orthorhombic CaAuLi (space group Imm2) (at 1.5 GPa) was studied in HSE06, where its lowest optical phonon frequency at Γ (imaginary shown as negative) equals 55.67 cm^-1. Within MACE-MPA-0+D3(BJ) (machine-learned potential), Mg2Al2S3Te2 (space group P-3m1) is found to have a lowest optical phonon frequency at Γ (imaginary shown as negative) of 31.85 cm^-1. Within PBEsol, Sr2PdPtSn6 (space group Amm2) is found to have a lowest optical phonon frequency at Γ (imaginary shown as negative) of 42.22 cm^-1. Y4Te3SeS3 (space group C2) was studied in r2SCAN, where its lowest optical phonon frequency at Γ (imaginary shown as negative) equals 13.93 cm^-1, its direction-averaged optical dielectric constant equals 7.460 and its mean long-wavelength refractive index equals 2.731. tetragonal TiPtPd2 (space group P4/mmm) (on the lattice of HfPtPd2) was studied in vdW-DF2, where its lowest optical phonon frequency at Γ (imaginary shown as negative) equals 48.72 cm^-1. Within r2SCAN, NbCoMo4 (space group Cmm2) (+2.4% biaxial strain in the (001) plane, other dimensions held) is found to have a lowest optical phonon frequency at Γ (imaginary shown as negative) of -44.51 cm^-1. orthorhombic Sc4Nb3Se (space group Cmmm) was studied in r2SCAN, where its lowest optical phonon frequency at Γ (imaginary shown as negative) equals -71.25 cm^-1. Within PBEsol, HfZrCoNi (space group Amm2) (-2% biaxial strain in the (001) plane) is found to have a lowest optical phonon frequency at Γ (imaginary shown as negative) of 107.9 cm^-1. Within r2SCAN, rhombohedral ordered Sr0.5Ca0.5Br (space group R-3m) (+3% uniaxial strain along [1-100], other dimensions held) is found to have a lowest optical phonon frequency at Γ (imaginary shown as negative) of 40.42 cm^-1. rhombohedral ordered Ba0.8Sr0.2Te (space group R-3m) (+3.6% uniaxial strain along [0001]) was studied in SevenNet-0 (machine-learned potential), where its lowest optical phonon frequency at Γ (imaginary shown as negative) equals 26.31 cm^-1. tetragonal CuAu2AsS4 (space group I-42m) was studied in HSE06, where its lowest optical phonon frequency at Γ (imaginary shown as negative) equals -48.43 cm^-1. Within HSE06, cubic Sc6TaSbO2 (space group Fm-3m) (on the lattice of Sc6TaNbO2) is found to have a lowest optical phonon frequency at Γ (imaginary shown as negative) of 65.57 cm^-1. Within rev-vdW-DF2, 2H-WSe2 (-2% uniaxial strain along [0001]) is found to have a lowest optical phonon frequency at Γ (imaginary shown as negative) of 25.68 cm^-1, an isotropic average of the lattice thermal conductivity tensor at room temperature of 34.78 W/(m·K), a 300 K lattice thermal conductivity (LTC) transverse to the c axis of 50.27 W/(m·K), a phonon thermal conductivity along the c-axis at room temperature of 3.787 W/(m·K) and a mean phonon thermal conductivity κph at room temperature, excluding phonon-isotope scattering of 37.44 W/(m·K). In experiments on unstrained WSe2 (P63/mmc), the thermal conductivity is 40 W/(m K) (in the basal plane, 295 K, time-domain thermoreflectance) and the thermal conductivity is 2.45 W/(m K) (along c, 295 K, time-domain thermoreflectance). Within r2SCAN, tetragonal CuCd2AlSe4 (space group I-42m) is found to have a lowest optical phonon frequency at Γ (imaginary shown as negative) of 51.18 cm^-1, an isotropic average of the lattice thermal conductivity tensor at room temperature of 3.533 W/(m·K), a 300 K lattice thermal conductivity (LTC) transverse to the c axis of 3.566 W/(m·K), a phonon thermal conductivity along the c-axis at room temperature of 3.466 W/(m·K) and a mean phonon thermal conductivity κph at room temperature, excluding phonon-isotope scattering of 3.565 W/(m·K). Within PBEsol, tetragonal FeRhAl2 (space group P4/mmm) is found to have a lowest optical phonon frequency at Γ (imaginary shown as negative) of 177.8 cm^-1. trigonal CsSrBiBr6 (space group P312) was studied in PBEsol, where its lowest optical phonon frequency at Γ (imaginary shown as negative) equals 12.24 cm^-1, its direction-averaged optical dielectric constant equals 3.120, its mean long-wavelength refractive index equals 1.766 and its linear birefringence (e-ray index minus o-ray index) equals -0.105.